Calculated properties

monoclinic SnCu₂Ag [Pm], +3.6% strain applied along the [001] axis | PET-OMAD-S (machine-learned potential) | atomic volume: 15 A^3/atom
γ-TeO₂ [P2₁2₁2₁], +0.8% strain applied along the [100] axis | GGA-PBE | atomic volume: 17 A^3/atom [experimental value: unstrained TeO2 (P212121): volume 15.23 Å³/atom (diffraction)]
orthorhombic ordered PbZr₀.₅Ti₀.₅O₃ [Pmm2], -0.5% isotropic strain within the (100) plane | LDA | atomic volume: 13 A^3/atom
MgZn4Se3Te2 [R3m] | GGA-PBEsol | atomic volume: 25 A^3/atom
InGaAlN3 [P3m1] | GGA-PBE | atomic volume: 13 A^3/atom
MoCu5 [R-3c] | GGA-PBEsol | atomic volume: 12 A^3/atom
orthorhombic ordered Ba₁.₅Sr₀.₅ZrO₄ [Amm2], +3% strain applied along the [001] axis | GGA-PBEsol | atomic volume: 17 A^3/atom
orthorhombic WZrO₅ [Pmn2₁] | MACE-MPA-0 (machine-learned potential) | atomic volume: 15 A^3/atom
hexagonal ordered Zr₂In₀.₅Al₀.₅C [P6̄m2] | GGA-PBE | atomic volume: 18 A^3/atom
monoclinic ordered Sb₂S₁.₅Te₁.₅ [C2/m] | r²SCAN+rVV10 | atomic volume: 29 A^3/atom
tetragonal Al₄CuRh [P4/mmm], pressure: 2.5 GPa | TPSS | atomic volume: 16 A^3/atom
orthorhombic Ru₃TaC₄ [Cmmm] | PET-OMAD-S (machine-learned potential) | atomic volume: 10 A^3/atom
monoclinic IrCoSi₂ [P2₁] | GGA-PBE | atomic volume: 12 A^3/atom
Cu2GaAl2 [P3m1], at 6 GPa | GGA-PBEsol | atomic volume: 14 A^3/atom
α-PbO2-type GeO₂ | GGA-PBEsol | atomic volume: 10 A^3/atom [experimental value: GeO2 (P42/mnm): volume 9.23 Å³/atom (diffraction)]
orthorhombic PdB [Pnma] | GGA-PBEsol | atomic volume: 10 A^3/atom
ZrVS2Se2 [P-3m1] | vdW-DF | atomic volume: 24 A^3/atom
tetragonal ordered Hf₀.₅Zr₀.₅S₂ [P4̄m2] | GGA-PBEsol | atomic volume: 20 A^3/atom
cubic Na₂O [Pn3̄m] | GGA-PBEsol | atomic volume: 21 A^3/atom [experimental value: Na2O (Fm-3m): volume 14.25 Å³/atom (diffraction)]
monoclinic ordered Sc₀.₆Al₀.₄N [C2/m], +3% isotropic strain within the (100) plane | GGA-PBEsol | atomic volume: 11 A^3/atom
2H-WSe₂ [P6₃/mmc] | LDA | atomic volume: 19 A^3/atom [experimental value: volume 20.15 Å³/atom (diffraction)]
monoclinic ordered Hf₀.₂₅Ti₀.₇₅Si₀.₅Ge₀.₅ [Pm], -2.25% isotropic strain within the (001) plane | r²SCAN | atomic volume: 16 A^3/atom
tetragonal ordered AlP₀.₈As₀.₂ [I4̄], +2.4% strain applied along the [001] axis | PBE+D3(BJ) | atomic volume: 21 A^3/atom
Li2Ca4ZnCd [R-3m], +1.5% biaxial strain in the (0001) plane | PET-MAD-S 1.6 (machine-learned potential) | atomic volume: 28 A^3/atom